DFT results

When the (100) facet of NbAu4 [#87] (9.6 Å thick layer) is calculated with DFT (r2SCAN), the E_surf is 1.57 J/m2.
Experimentally, bulk AgInSe2 (I-42d) has a band gap of 1.24 eV (single crystal, 80 K, optical absorption edge). We ran hybrid DFT (HSE06) on the (010) facet of orthorhombic AgInSe2 (4.3 Å thick layer) and found that its calculated E_g (direct) is 2.530 eV.
We ran DFT (PBEsol) on Mn4CoNi3 [#42] (remark: not the ground state; doubtful) and found that its crystallographic density D_x is 9.267 g cm⁻³, its average nearest-neighbor distance ⟨d_NN⟩ is 2.378 Å, its a-axis lattice constant is 4.819 Å, its lattice constant b is 7.843 Å, its lattice parameter c is 8.625 Å and its average distance d_avg from Co to the 12 nearest atoms is 2.432 Å.
When Sn4Ge4TeSSe6 [#6] is calculated with hybrid DFT (HSE06), the calculated E_gap is 0.41 eV.
When the neutral oxygen vacancy (next to 1 Cd, 1 Mg and 2 Sn) in Mg3CdSn2O8 [#12] (28-atom cell, chemical potentials of the pure elements) is calculated with TPSS (remark: doubtful: it includes the strain energy of another functional's geometry), the formation enthalpy is 4.36 eV.
We ran r2SCAN+rVV10 on a substitutional iron impurity at the rhodium site in Rh2AgSn4 [#166] (site fraction 1/8) and found that its density of states N(E) averaged over approximately E_F ± 0.4 eV is 0.404 states/eV per atom, its spin polarization around the Fermi energy is -4.00 % and its largest atomic spin magnetic moment is 2.477 μB.
We ran OFR2 on In substituting for As in Cu3AsS4 [P-43m] (1 in 4) and found that its density of states N(E) averaged over approximately E_F ± 0.4 eV is 0.442 states/eV per atom.
Experiment gives bulk CeO2 (fluorite, Fm-3m) a band gap of 3.2 eV (single crystal, UV-visible absorption). When the (111) facet of cubic CeO2 (12.5 Å thick layer) is calculated with DFT (r2SCAN), the calculated E_gap is 2.15 eV.
We ran hybrid DFT (HSE06) on the (11-20) surface of RhCoPt2 [R-3m] (9.4 Å film) and found that its calculated E_gap is 0.00 eV.
When the (100) surface of Cd2SeTe [P4/nmm] (4.2 Å film) is calculated with hybrid DFT (HSE06), the calculated E_g (direct) is 1.351 eV.
When CePd2Al3In5 [#8] is calculated with DFT (r2SCAN), the ΔH_f is -0.44 eV/atom.
When ZrTi3CrC5 [#160] is calculated with DFT (r2SCAN), the density of states N(E) averaged over approximately E_F ± 0.4 eV is 0.341 states/eV per atom.